DFT results

Within r²SCAN, Ca4CuIn [C2/c] is found to have an atomic volume of 30.7 Å³ per atom.
Within r²SCAN, H₄MgNdNi₄ [Pmn2₁] is found to have an atomic volume of 10.0 Å³ per atom.
Ba₄CuRhZn₂ [P6̄m2] was studied in r2SCAN+rVV10, where its atomic volume equals 36.4 Å³ per atom.
Within r²SCAN, Mg5CrS6 [C2/m] is found to have an atomic volume of 17.5 Å³ per atom.
Within r²SCAN, AlMg₃Ni₂ [Fd3̄m] is found to have an atomic volume of 15.6 Å³ per atom.
Within r²SCAN, AlLaO₃ [P1̄] is found to have an atomic volume of 15.2 Å³ per atom. Experiment gives AlLaO3 (Pm-3m) a volume of 11.11 Å³/atom (diffraction).
CuLaZn₂ [F4̄3m] was studied in r²SCAN, where its atomic volume equals 19.3 Å³ per atom.
Within r²SCAN, Co₂VZr [Pnma] is found to have an atomic volume of 13.9 Å³ per atom.